half-Heusler LiMgBi (F-43m) / DFT (r2SCAN) / mass density: 5.13 g/cm3 / signed distance to the hull of all other phases (positive above): -80 meV atom⁻¹ / E_coh: 2.40 eV atom⁻¹
MgCrTi(PO₄)₃ (R3c, #161) / r²SCAN+U+rVV10 (remark: the magnetic order is undecided) / magnetic moment: 0.17 μB/atom
W₂NiB₂(011) surface (Immm, #71), NSP calculation / DFT (r2SCAN) / surface energy σ: 3.64 J m-2
Mg₂O(OH)₂ (P-3m1, #164) / r²SCAN+U, scaled to measurement / Mn²⁺ luminescence energy from r2SCAN+U: 1.61 eV
USbTe (P4/nmm), (001) surface / r²SCAN+rVV10 / surface energy σ: 0.54 J m-2
Ba₃BiN (P6₃/mmc, #194) / r²SCAN+rVV10 / V/N: 33.5 Å³ per atom
anticotunnite dilithium oxide, O-site C (C_O) / r²SCAN, against HSE06's band edges / defect luminescence band maximum: 2.58 eV / classical carrier capture barrier ΔEb: 1.44 eV
chalcopyrite CdSnP2 (I-42d) / r²SCAN+rVV10 / mass density: 4.82 g/cm3 / E_coh: 3.14 eV atom⁻¹; vs experiment: density = 4.86 g/cm³ (chalcopyrite, from lattice constants)
ordered Mg₀.₅Hg₀.₅Se (I-42d, #122), elements: metals / hybrid DFT (HSE06) / minimum anti-site pair energy: -0.01 eV
barium calcium tungsten oxide (Ba₂CaWO₆) (I4/m, #87) / DFT (r2SCAN) / mass density: 6.66 g/cm3 / signed distance to the hull of all other phases (positive above): -70 meV atom⁻¹ / E_coh: 6.18 eV atom⁻¹
Ta₃Al(110) surface (Cmcm, #63) / DFT (r2SCAN) (remark: on (110), next to Ta) / dissociation barrier of adsorbed NH₃ (r2SCAN): 0.88 eV / ETS(NH₃ dissociation, r²SCAN): -0.529 eV
SrCa₄Au₂O₈ (I4/mmm, #139) / hybrid DFT (HSE06) / calculated minimum direct band gap: 2.98 eV / calculated band gap with SOC: 2.93 eV
α-silver vanadium trioxide / hybrid DFT (HSE06) / calculated band gap: 3.12 eV
Sn₂₄O₄₄(CO₄) (P-4, #81), NSP calculation / DFT (r2SCAN) / mass density: 6.64 g/cm3 / E_coh: 4.77 eV atom⁻¹ / DOS at the Fermi level: 0.056 per eV per atom
1T-TiTe2 (P-3m1) / DFT (r2SCAN) / mass density: 5.82 g/cm3 / signed distance to the hull of all other phases (positive above): -36 meV atom⁻¹ / E_coh: 3.90 eV atom⁻¹ / DOS at the Fermi level: 0.39 per eV per atom; vs experiment: density = 6.24 g/cm³, cohesive energy = 3.84 eV per atom (heats of formation)
Zr₃C₂ (R-3m, #166) / DFT (r2SCAN) / V/N: 15.7 Å³ per atom
As₂Te₂S (R-3m, #166) / hybrid DFT (HSE06) / calculated minimum direct band gap: 1.07 eV
Cs₂Pd₃Se₄ (Fmmm, #69), neutral Se monovacancy (V_Se), Se-rich chemical potentials / DFT (r2SCAN) / energy of formation: 2.38 eV
Fe₃GaSi₂ (P2₁2₁2₁, #19) / DFT (r2SCAN) / magnetic moment: 0.74 μB/atom
LaMgIn₅(111) surface (P4/mmm, #123) / DFT (r2SCAN) / vacuum work function: 3.64 eV
Al2GeO5 (Pnnm), interstitial Fe / DFT (r2SCAN) (remark: with one Ge atom pushed out of its site) / effective volume of one added iron atom: 6.9 Å^3
ScInSe2 (R-3m), P on Se's site / a hydrogen-like model (on r²SCAN+rVV10's band mass) (remark: a hydrogen-like estimate) / acceptor energy level EA measured from the top of the valence band: 0.00 eV / depth ΔE of the deepest defect level from the closer of Ec and Ev: 0.00 eV
LaRh₂B₂N (I4/mmm, #139) / DFT (r2SCAN) / V/N: 12.6 Å³ per atom
Th2S3-type dititanium trioxide / DFT (r2SCAN) / mass density: 5.30 g/cm3 / signed distance to the hull of all other phases (positive above): -20 meV atom⁻¹ / E_coh: 6.74 eV atom⁻¹; vs experiment: Ti2O3 (R-3c): density = 4.53 g/cm³ (298 K), cohesive energy = 6.641 eV per atom (heats of formation)
GaAlSb2 (R3m), (11-20) surface / band alignment in G0W0 (on r²SCAN's bands) / ionisation energy of the most stable surface (G₀W₀): 5.46 eV / electron affinity χ at the G_0W_0 level: 4.27 eV
orthorhombic CaTiO3 (Pnma) / DFT (r2SCAN) / calculated band gap: 2.83 eV; vs experiment: band gap = 3.4 eV (single crystal)
ordered Hf₀.₂₅Ti₀.₇₅ (P6₃/mmc, #194) / DFT (r2SCAN) / G: 53 GPa / elastic modulus: 137 GPa
SrNd₂Se₄ (I-42d, #122), U: 5, valence: 3 / r²SCAN+U, with Nd³⁺ and U = 5 eV / uppermost filled 4f level position calculated with r2SCAN + Hubbard U: -5.1 eV / position of the lowest unoccupied 4f level (r2SCAN+U): 2.2 eV
red copper oxide (Cu₂O) (Pn-3m, #224), O-site Ge (Ge_O) / the study of a defect (r²SCAN, against HSE06's band edges) / ΔEf of the defect at midgap under optimal growth conditions for its formation: 4.53 eV
MnNi₅P (P4/mmm, #123) / DFT (r2SCAN) / V/N: 11.4 Å³ per atom
Zr₄PdSi(111) surface (P4/mcc, #124) / DFT (r2SCAN) / surface energy σ: 1.96 J m-2
Ga(SH)S(010) surface (Pca2₁, #29), atoms: as cut / r²SCAN+rVV10 / semilocal IP: 5.89 eV / E_vac − E_CBM (semilocal DFT): 3.07 eV